Formula	Space group	Case	Theory	Result	observed
rhombohedral Hf3Te5Se	R3	-	rVV10	density 7.543 g/cm³; mean nearest-neighbour (NN) spacing 2.821 Å; lattice parameter a 6.884 Å; c-axis lattice parameter 20.16 Å; mean bond length between the Hf site and its 6 nearest neighbours 2.884 Å	-
orthorhombic Ga2BP3	Cmc21	-	r2SCAN	density 3.971 g/cm³; mean nearest-neighbour (NN) spacing 2.107 Å; lattice parameter a 10.89 Å; cell length b 6.279 Å; c-axis lattice parameter 5.951 Å; avg. distance from Ga to its 4 NNs 2.352 Å	-
tetragonal Ta8Si3C	P422	-	r2SCAN	density 14.00 g/cm³; mean nearest-neighbour (NN) spacing 2.505 Å; lattice parameter a 6.023 Å; c-axis lattice parameter 5.047 Å; mean bond length between the C site and its 10 nearest neighbours 2.504 Å	-
hexagonal TiMo4AlC2	P-6m2	-	r2SCAN	density 7.425 g/cm³; mean nearest-neighbour (NN) spacing 2.290 Å; lattice parameter a 3.021 Å; c-axis lattice parameter 13.65 Å; mean bond length between the Mo site and its 3 nearest neighbours 2.114 Å	-
SrPdMg	P-6m2	-	r2SCAN	density 4.479 g/cm³; mean nearest-neighbour (NN) spacing 2.908 Å; lattice parameter a 4.556 Å; c-axis lattice parameter 4.503 Å; mean bond length between the Mg site and its 3 nearest neighbours 2.630 Å	-
orthorhombic lanthanum scandate	Pnma	-	HSE06	density 5.811 g/cm³; mean nearest-neighbour (NN) spacing 2.153 Å; lattice parameter a 5.791 Å; cell length b 8.085 Å; c-axis lattice parameter 5.660 Å; avg. distance from Sc to its 6 NNs 2.104 Å	density 5.786 g/cm³ (perovskite, from unit-cell volume), a = 5.791, b = 8.095, c = 5.68 Å (diffraction, on the paper's own axes)
CdCu2Zn4	I4/mmm	-	r2SCAN	density 8.209 g/cm³; mean nearest-neighbour (NN) spacing 2.542 Å; lattice parameter a 6.411 Å; c-axis lattice parameter 4.932 Å; mean bond length between the Cd site and its 20 nearest neighbours 3.141 Å	-
CuPt-ordered InAs0.5Sb0.5	-	-	r2SCAN	density 5.560 g/cm³; mean nearest-neighbour (NN) spacing 2.697 Å; lattice parameter a 4.480 Å; c-axis lattice parameter 21.97 Å; mean bond length between the In site and its 4 nearest neighbours 2.746 Å	-
zinc-blende beryllium selenide	-	-1.5% biaxial strain in the (001) plane	r2SCAN	density 4.316 g/cm³; mean nearest-neighbour (NN) spacing 2.224 Å; shortest Be–X distance (X in the first shell) 2.224 Å; maximum first-shell bond length around beryllium 2.224 Å; strain along the (001) plane normal 1.165 %	unstrained BeSe (sphalerite, F-43m): density 4.315 g/cm³
monoclinic Ti2Ta3	C2/m	-	r2SCAN	density 11.98 g/cm³; mean nearest-neighbour (NN) spacing 2.801 Å; lattice parameter a 13.44 Å; cell length b 4.660 Å; c-axis lattice parameter 2.840 Å; β (conventional cell) 95.71 deg	-
tetragonal HfZrInGa	P4mm	-	r2SCAN	density 9.444 g/cm³; mean nearest-neighbour (NN) spacing 2.938 Å; lattice parameter a 3.065 Å; c-axis lattice parameter 8.500 Å; mean bond length between the Hf site and its 12 nearest neighbours 3.038 Å	-
KNaZnS2	C2/c	-	r2SCAN	density 2.597 g/cm³; mean nearest-neighbour (NN) spacing 2.577 Å; lattice parameter a 8.348 Å; cell length b 11.29 Å; c-axis lattice parameter 6.442 Å; β (conventional cell) 126.2 deg	-
tetragonal BaZnBiF	P4/nmm	-	r2SCAN	density 7.116 g/cm³; mean nearest-neighbour (NN) spacing 2.749 Å; lattice parameter a 4.537 Å; mean bond length between the Zn site and its 8 nearest neighbours 3.017 Å	-
rhombohedral Ga7NSb6	R3m	-	r2SCAN	density 5.535 g/cm³; mean nearest-neighbour (NN) spacing 2.503 Å; lattice parameter a 4.218 Å; c-axis lattice parameter 72.00 Å; mean bond length between the Sb site and its 4 nearest neighbours 2.625 Å	-
Ta2VMo2	R-3m	-	r2SCAN	density 12.53 g/cm³; mean nearest-neighbour (NN) spacing 2.717 Å; lattice parameter a 4.460 Å; c-axis lattice parameter 13.96 Å; mean bond length between the Ta site and its 14 nearest neighbours 2.939 Å	-
orthorhombic Ti3W5	Pmm2	-	r2SCAN	density 13.62 g/cm³; mean nearest-neighbour (NN) spacing 2.595 Å; lattice parameter a 5.040 Å; cell length b 5.090 Å; c-axis lattice parameter 5.051 Å; mean bond length between the Ti site and its 14 nearest neighbours 2.942 Å	-
cubic KSrRhH6	F-43m	+1% biaxial strain in the (110) plane	r2SCAN	density 3.342 g/cm³; mean nearest-neighbour (NN) spacing 1.900 Å; shortest K–X distance (X in the first shell) 2.732 Å; maximum first-shell bond length around potassium 2.774 Å; strain along the (110) plane normal -0.676 %	-
orthorhombic SrNiPtZn2	Cmcm	-	r2SCAN	density 8.481 g/cm³; mean nearest-neighbour (NN) spacing 2.600 Å; lattice parameter a 5.959 Å; cell length b 10.45 Å; c-axis lattice parameter 5.939 Å; mean bond length between the Pt site and its 5 nearest neighbours 2.561 Å	-
SrCo2In2	I4/mmm	-	r2SCAN	density 6.779 g/cm³; mean nearest-neighbour (NN) spacing 2.704 Å; lattice parameter a 4.481 Å; c-axis lattice parameter 10.62 Å; mean bond length between the In site and its 4 nearest neighbours 2.512 Å	-
RbCdIrI4Cl2	C2	-	HSE06	density 4.680 g/cm³; mean nearest-neighbour (NN) spacing 2.638 Å; lattice parameter a 6.878 Å; cell length b 12.74 Å; c-axis lattice parameter 7.941 Å; β (conventional cell) 98.95 deg	-
hexagonal tin dioxide	P6322	-	HSE06	density 3.376 g/cm³; mean nearest-neighbour (NN) spacing 1.919 Å; lattice parameter a 5.782 Å; c-axis lattice parameter 10.24 Å; avg. distance from Sn to its 4 NNs 1.924 Å	SnO2 (phase not stated): density 6950 kg/m³ (tetragonal)
tetragonal Mg2PdH4	I4/mmm	-	r2SCAN	density 4.143 g/cm³; mean nearest-neighbour (NN) spacing 1.829 Å; lattice parameter a 3.131 Å; c-axis lattice parameter 13.01 Å; mean bond length between the Mg site and its 4 nearest neighbours 1.985 Å	-
ZnSiP2	P-4m2	-	r2SCAN	density 3.429 g/cm³; mean nearest-neighbour (NN) spacing 2.291 Å; lattice parameter a 3.718 Å; c-axis lattice parameter 5.445 Å; mean bond length between the Si site and its 4 nearest neighbours 2.278 Å	ZnSiP2 (I-42d): density 3.39 g/cm³ (X-ray)
tetragonal LaTaSi	P4/nmm	-	r2SCAN	density 8.333 g/cm³; mean nearest-neighbour (NN) spacing 2.826 Å; lattice parameter a 4.051 Å; c-axis lattice parameter 8.448 Å; mean bond length between the Ta site and its 8 nearest neighbours 2.779 Å	-